HSE06 hybrid DFT gives CsK(ClO4)2 (space group I-4m2) a theoretical band gap E_g of 7.48 eV.
r2SCAN+rVV10 gives W2Mo2O11Cl2 (space group C2, no. 5) a crystallographic density D_x of 5.08 g/cm³ and an E_coh per atom of 5.73 eV atom⁻¹.
r2SCAN meta-GGA gives Ba3Ni4O12 (space group P-6m2, no. 187) a largest atomic magnetic moment of 0.35 Bohr magnetons, a saturation magnetic polarisation J_s of 0.09 T, an absolute spin polarisation at the Fermi level of 98 % and an energy gain of the FM state over the most stable alternative spin configuration of 5 meV per magnetic atom.
HSE06 hybrid DFT predicts that NbTe2I2 (space group P-1, no. 2) has a theoretical band gap E_g of 1.14 eV.
r2SCAN meta-GGA predicts that ScMn4Be8 (space group I4/mmm, no. 139) has an E_f of -0.14 eV atom⁻¹.
DFT (PBE) gives Rb2AgVS4 (space group Fddd, no. 70) a volume per atom of 29.8 Å3/atom. When it is measured, the volume is 28.16 Å³/atom (diffraction).
r2SCAN meta-GGA predicts that KIrPtAs2 (space group I-4m2, no. 119) (ISPIN = 1) has a theoretical band gap E_g of 0.00 eV.
r2SCAN meta-GGA gives LiLa2O2(AsO4) (space group C2) a volume per atom of 14.0 Å3/atom.